First-principles data

Compound & Symmetry & Case & Theory & Result & experimental value \\
\hline
W4S5Se3 & Cm & under uniaxial strain of -1% in the [001] direction & GFN1-xTB (tight binding) & harmonic mean of the directional hole effective masses 1.292 m_e & - \\
Ga4Al2P3As3 & Pm & - & GGA-PBEsol & vL (polycrystal) 5.749 km s⁻¹; aggregate shear-wave velocity VS 3.306 km s⁻¹; Debye temperature from elastic wave velocities 393.5 K & - \\
HfPtSi & F-43m & (110) biaxial strain, ε = +1% & PET-MAD-S 1.6 (machine-learned potential) & average volume per atom 19 Å³/atom & unstrained HfPtSi (Pnma): volume = 15.91 Å³/atom (diffraction) \\
LaTiO2Se & P4/mmm & - & AM05 & average volume per atom 16 Å³/atom & - \\